First-principles data

AlIn3O4 (Amm2, orthorhombic) by PBEsol (remark: doubtful) -> ε∞ (isotropic average) 5.364, mean long-wavelength refractive index 2.316
Re2FeSn3 (Cmmm, orthorhombic) by PBEsol (remark: without LO-TO splitting) -> highest optical phonon frequency at Γ 235 cm⁻¹
Sc2Sb (P4/nmm, tetragonal) by PBEsol -> electronic density of states near the Fermi level (within about 0.2 eV) 0.888 states/eV per atom, direction-averaged ωp 2.841 eV, ωp (basal plane) 3.362 eV, Drude ħω_p (c-axis component) 1.266 eV, product of resistivity and electron mean free path, averaged over directions 18.30 10⁻¹⁶ Ω m², ρλ figure of merit for basal-plane transport 13.12 10⁻¹⁶ Ω m²
InSbTe3 (R3m, rhombohedral) by rVV10 (remark: without LO-TO splitting) -> highest optical phonon frequency at Γ 149 cm⁻¹
NiZn3 (I4/mmm, tetragonal) by HSE06 -> electronic density of states near the Fermi level (within about 0.2 eV) 0.202 states/eV per atom, average band velocity magnitude at EF 10.49 10⁵ m/s
Hg5S3Te2 (R3m, rhombohedral) by PET-OMAD-S (machine-learned potential) -> heat of formation -0.13 eV/atom
HfSi6C2Ge5 (R3m, rhombohedral) by r²SCAN -> wavenumber of the lowest-lying optical phonon at the Brillouin zone centre (negative if imaginary) 38.55 cm⁻¹
MgHg2MnTe4 (P-4m2, tetragonal) by HSE06 (remark: not the ground state) -> net magnetization 0.62 Bohr magnetons per atom
alpha-NaFeO2-type SrHfN2 (R-3m), -1% biaxial strain in the (0001) plane by r²SCAN -> strain perpendicular to the (0001) plane 0.401 %
BaCdIn3 (I4mm, tetragonal) by HSEsol -> volume per atom 28.3 Å3/atom
GaAlNP (P3m1, trigonal), -0.75% [11-20] uniaxial strain by rSCAN (remark: doubtful: the cell isn't fully relaxed) -> elastic strain energy 0.450 meV per atom, uniaxial stress (tension positive) -1.341 GPa
TlSiP (R3m), on the lattice of AlSiP by WC (remark: doubtful: the gap is so narrow that the bands may be crossed or inverted) -> theoretical direct band gap 0.273 eV
In7AlSb8 (F-43m, cubic) by HSE06 -> heat of formation -0.23 eV/atom
Zn3GaAlO6 (R3m, rhombohedral) by r²SCAN -> hole effective mass (harmonic mean over directions) 1.191 m_e
HfZr2TiN4 (P-6m2) by HSE06 -> volume per atom 11.2 Å3/atom
SrCaSc4O8 (F-43m, cubic), +0.75% (110) biaxial strain by PBEsol (remark: without LO-TO splitting) -> highest optical phonon frequency at Γ 630 cm⁻¹
Pb2SbAsO4I2 (Amm2) by vdW-DF3-opt1 -> hole effective mass (harmonic mean over directions) 1.087 m_e
CuAgSn (P4/nmm) by HSE06 (remark: doubtful: it includes the strain energy of another functional's geometry) -> heat of formation 0.14 eV/atom
CuScSe2 (P4/mmm, tetragonal) by r²SCAN -> volume per atom 19.4 Å3/atom
cubic BAs (F-43m), +2% uniaxial strain along [001] by HSE06 -> theoretical direct band gap 3.979 eV [experiment: unstrained BAs (F-43m): smallest direct gap = 4.12 eV (298 K, ellipsometry)]
LiAlSe2 (lithium aluminum selenide) (I4/mcm, tetragonal) by evGW@r²SCAN -> theoretical electronic band gap 4.01 eV [experiment: LiAlSe2 (Pna21): band gap = 3.6 eV (powder, optical band gap)]
NiPtPd8Bi2 (C2/m, monoclinic), 3 GPa by r²SCAN -> volume per atom 15.8 Å3/atom
Ta2Nb3V (R-3m, rhombohedral) by PBEsol -> electronic density of states near the Fermi level (within about 0.4 eV) 1.009 states/eV per atom, isotropic shear modulus μ (Hill approximation) 60.17 GPa, E_VRH 163.8 GPa, largest normal-mode wavenumber at the simulation cell's Brillouin-zone center 370.2 cm⁻¹, E_mix (ref. TaV2 and TaNb2, both Fd-3m) 19.82 meV per atom, ν (Hill average) 0.361
MgScTiCSn (Pmmm, orthorhombic) by LDA -> electronic density of states near the Fermi level (within about 0.4 eV) 0.589 states/eV per atom
CsRbK2I4 (P2/m), at 2 GPa by r²SCAN -> maximum first-shell Cs–neighbour separation r_max 3.660 Å, relative change in volume ΔV/V0 -12.13 %
Nb2CN (Pmmn, orthorhombic) by LDA -> heat of formation -1.05 eV/atom
FeCd2Ag (P4/mmm, tetragonal) by MACE-MPA-0 (machine-learned potential) -> wavenumber of the lowest-lying optical phonon at the Brillouin zone centre (negative if imaginary) 65.48 cm⁻¹
Rb2K2BeAs2 (R-3m, rhombohedral) by PBEsol (remark: doubtful) -> ε∞ (isotropic average) 4.739, mean long-wavelength refractive index 2.177
In2Ga5P3As4 (R3m, rhombohedral) by PET-OMAD-S (machine-learned potential) -> heat of formation -0.28 eV/atom
ZnO (zinc oxide), -1.2% (10-10) biaxial strain by HSE06 -> volume per atom 11.8 Å3/atom [experiment: unstrained ZnO (P63mc): volume = 11.90 Å³/atom (293 K, diffraction)]
GaBr2I (P63/mmc, hexagonal) by PBEsol -> theoretical direct band gap 1.081 eV
MgAg3 (I4/mmm, tetragonal) by PBEsol -> ρλ figure of merit for basal-plane transport 9.038 10⁻¹⁶ Ω m², bulk resistivity × MFP, c direction 8.348 10⁻¹⁶ Ω m²